Calculated properties

According to r²SCAN+SOC, RbZn4P2As (P4/mmm) has a V/N of 21.3 Å³ per atom. At the GGA-PBEsol level, ordered Rb₂S₀.₅Se₀.₅ (R3̄m) shows a V/N of 39.7 Å³ per atom. According to rVV10, PtNa₂I₆ (R3̄) (under uniaxial strain of +3% in the [112̄0] direction) has a V/N of 35.3 Å³ per atom. At the GGA-PBEsol level, AcLaLi₄K₂As₄ (C2/m) ((001) plane strained biaxially by +1%) shows a V/N of 25.0 Å³ per atom. At the HSE12 level, NaKTeBr₄Cl₂ (C2) shows a V/N of 35.8 Å³ per atom. According to PET-OMAD-S (machine-learned potential), Ga₄Mo₂Ti₅Hf (C2/m) ((001) plane strained biaxially by +1.6%) has a V/N of 16.0 Å³ per atom. According to PBEsol+U, CaTa2O6 (C2/m) has a V/N of 13.7 Å³ per atom. Experimentally, CaTa2O6 (Pnma) has a volume of 12.41 Å³/atom (diffraction). According to DFT-LDA, Sn₂Ni₂ScLa (P3̄m1) has a V/N of 19.7 Å³ per atom. According to r²SCAN, In₃Ba₂Ge (R3̄m) has a V/N of 29.5 Å³ per atom. According to HSE, ZrFe5O3 (P31m) has a V/N of 12.1 Å³ per atom. At the EAM (force field) level, ZrAuAg2 (I-4m2) (remark: doubtful: it relaxed to a cell whose proportions differ from the given one's by over 8%) shows a V/N of 18.6 Å³ per atom. According to r²SCAN+D3(BJ)+SOC, Ba3SrNb2O9 (P-3m1) (-1.5% biaxial strain in the (10-10) plane) has a V/N of 15.2 Å³ per atom. Experimentally, unstrained Ba3SrNb2O9 (P63/mmc) has a volume of 16.33 Å³/atom (diffraction). At the DFT-LDA level, stannite SnHgCu₂Se₄ (under uniaxial strain of +1.5% in the [110] direction) shows a V/N of 23.7 Å³ per atom. Experimentally, unstrained SnHgCu2Se4 (I-42m) has a volume of 24.25 Å³/atom (diffraction). According to DFT-LDA, stannite CZTSe has a V/N of 22.0 Å³ per atom. Measurements on it find a volume of 22.93 Å³/atom (diffraction). At the GGA-PBEsol level, SnLiN (P6₃mc) shows a V/N of 14.9 Å³ per atom. At the AM05 level, Ti4AuAg (P4/mmm) shows a V/N of 16.6 Å³ per atom. At the optB88-vdW level, Al₅In₂Sb₄As₃ (R3m) shows a V/N of 29.1 Å³ per atom. According to HSE, AgInSe2 (R-3m) has a V/N of 22.7 Å³ per atom. Experiment gives AgInSe2 (I-42d) a volume of 27.00 Å³/atom (diffraction). At the optB88-vdW level, MoLi₃O₃F₃ (R3) shows a V/N of 10.5 Å³ per atom. According to HSE, Zn₃Cu₂Ni (P4/mmm) has a V/N of 12.7 Å³ per atom. At the r²SCAN level, GaNbTiC (P6₃mc) shows a V/N of 14.0 Å³ per atom. At the HSE level, ordered Mg₀.₅Zn₀.₅Te (I4̄2d) shows a V/N of 31.3 Å³ per atom. At the PET-OMat-S (machine-learned potential) level, Ba₂SiS₄ (barium thiosilicate) (P2₁/m) shows a V/N of 28.2 Å³ per atom. According to PET-MAD-S 1.6 (machine-learned potential), Pb3GeS4 (R-3m) has a V/N of 25.0 Å³ per atom. At the mBEEF level, CuCo₂Nb (Fm3̄m) ((001) plane strained biaxially by +0.75%) shows a V/N of 12.1 Å³ per atom. According to GGA-PBEsol, Mg4HgSeTe4 (Imm2) has a V/N of 32.2 Å³ per atom. According to GGA-PBEsol, La₂OCl (R3̄m) has a V/N of 20.0 Å³ per atom. At the GGA-PBEsol level, TiCrNiAl (F-43m) (+1.2% uniaxial strain along [001]) shows a V/N of 12.8 Å³ per atom. According to HISS, RhCdF₆ (R3̄) has a V/N of 14.9 Å³ per atom. At the HSE level, NbO-type tungsten mononitride ((001) plane strained biaxially by -2%) shows a V/N of 11.0 Å³ per atom. When unstrained WN (P-6m2) is measured, the volume is 10.23 Å³/atom (diffraction). According to r²SCAN, NaSr2InI2Br4 (P1) (at 1 GPa) has a V/N of 37.5 Å³ per atom. According to GGA-PBEsol, Ga₂InP₃ (Pmm2) has a V/N of 21.8 Å³ per atom.